monoclinic C₁₅H₂₀O₂ [Cc, monoclinic] was studied in r2SCAN+rVV10, where its Bader volume averaged over C sites equals 9.5 Å3, its Bader volume averaged over H sites equals 6.8 Å3 and its Bader volume averaged over O sites equals 17.8 Å3. tetragonal AgPN₂ [I4̄2d, tetragonal] was studied in DFT (r2SCAN), where its me* equals 0.49 m_e. Within DFT (r2SCAN), orthorhombic lanthanum zinc germanide (La₂Zn₃Ge) [Pmm2, orthorhombic] is found to have a per-atom electron population of the occupied Ge(4s) states of 1.5, a Ge 4s-band center vs. EF (occupied states) of -8.45 eV, a per-atom electron population of the occupied Ge(4p) states of 3.4 and a Ge 4p-band center vs. EF (occupied states) of -2.18 eV. When C5H4ClN3O2 (Pnma) is measured, the volume is 11.15 Å³/atom (296 K, diffraction). Within r2SCAN+rVV10, orthorhombic C₅H₄ClN₃O₂ [Pnma, orthorhombic] is found to have an average volume per atom of 10.3 Å3/atom. orthorhombic holmium hafnium sulfide (Ho₂HfS₅) [Pnma, orthorhombic] was studied in DFT (r2SCAN), where its shortest Hf–S bond length equals 2.50 angstrom and its shortest Ho–S bond length equals 2.79 angstrom. Within DFT (r2SCAN), Li2Pt3B [P4332] is found to have an intensity reflection coefficient at 450 nm of 56 %, an intensity reflection coefficient at 550 nm of 59 %, an intensity reflection coefficient at 633 nm of 59 % and an intensity reflection coefficient at 650 nm of 60 %. monoclinic Sn(BF₄)₂ [C2/m, monoclinic] was studied in r2SCAN+rVV10, where its principal EFG component Vzz at the Sn site equals -5.57 ×10²¹ V/m², its Sn quadrupolar asymmetry parameter ηQ equals 0.38, its principal EFG component Vzz at the B site equals 0.06 ×10²¹ V/m², its B quadrupolar asymmetry parameter ηQ equals 0.33, its unsigned quadrupole coupling constant (QCC) of B equals 0.059 MHz and its highest nuclear quadrupole resonance frequency of boron equals 0.030 MHz. monoclinic La₂PtZn₂ intermetallic [C2/m, monoclinic] was studied in DFT (r2SCAN), where its resistivity–mean free path product along the worst axis equals 26.0 ×10⁻¹⁶ Ω m².